Computed values

| Compound | Space group | Case | Method | Remark | Result | experiment |
|---|---|---|---|---|---|---|
| Li2Ni11CdBi7 | Pm | - | DFT (PBE) | - | mean atomic volume 17.6 Å³ per atom | - |
| GeSi3C3Sn | P3m1 | +3% isotropic strain within the (0001) plane | PBEsol+D3 | - | D(E) averaged from about 0.2 eV below to about 0.2 eV above E_F 0.114 states/eV per atom | - |
| MnN2O6 | Pa-3 | +2% uniaxial deformation along [111], cell otherwise fixed | PET-OMat-S (machine-learned potential) | - | strain energy E_s 0.916 meV/atom; axial stress under uniaxial loading (tensile positive) 1.100 GPa | - |
| Y2C3 (yttrium sesquicarbide) | I-43d | +1.5% isotropic strain within the (001) plane | SevenNet-0 (machine-learned potential) | - | strain energy E_s 4.395 meV/atom; avg. in-plane stress (+ = tension) 3.297 GPa | - |
| Sr2CrVO6 | Fm-3m | - | PBE+U | - | largest single-site spin moment (m_max) 2.800 μ_B | - |
| Sn2PtS2Se4 | - | sheet, +1.6% biaxial strain in its plane | DFT (PBEsol) | - | strain energy E_s 5.142 meV/atom; average in-plane stress (tensile positive) 1.357 N/m | - |
| B1 hafnium nitride | - | at 2 GPa | CHGNet 0.3.0 (machine-learned potential) | without LO-TO splitting | ω_max(Γ) 233 cm⁻¹ | - |
| MoReSe3S | - | two-dimensional crystal, uniaxial ε = +2.4% along the shortest lattice translation | DFT-LDA | - | theoretical band gap E_g 0.00 eV | - |
| hcp potassium | - | - | r2SCAN meta-GGA | - | mean atomic volume 76.5 Å³ per atom | K (Im-3m): volume 72.23 Å³/atom (78 K, diffraction) |
| HfGe2SiO8 | C2 | - | DFT (PBEsol) | - | ΔE_f -2.27 eV/atom | - |
| IrMoO5 | Amm2 | (001) in-plane biaxial strain of -2.4%, no out-of-plane cell relaxation | PET-OMat-S (machine-learned potential) | - | strain energy E_s 27.37 meV/atom; avg. in-plane stress (+ = tension) -14.64 GPa | - |
| MgAgSb | F-43m | - | DFT-LDA | - | D(E) averaged from about 0.2 eV below to about 0.2 eV above E_F 0.167 states/eV per atom; Fermi velocity averaged over the Fermi surface 7.310 10⁵ m/s | - |
| PbMoO3 | Pm-3m | at 20 GPa | LAK | - | D(E) averaged from about 0.2 eV below to about 0.2 eV above E_F 0.382 states/eV per atom | - |
| HfSSe | - | two-dimensional crystal | rSCAN | doubtful | ionization potential (IP) 6.19 eV | - |
| CoCuZn4Hg4 | Cmm2 | under uniaxial strain of -3.6% in the [100] direction | SevenNet-0 (machine-learned potential) | - | mean atomic volume 20.7 Å³ per atom | - |
| Sr2CuWO6 (strontium copper tungstate) | I4/m | +3% uniaxial deformation along [100], cell otherwise fixed | DFT (PBE) | doubtful | D(E) averaged from about 0.2 eV below to about 0.2 eV above E_F 0.121 states/eV per atom; spin polarisation in the vicinity of the Fermi level -72.40 % | - |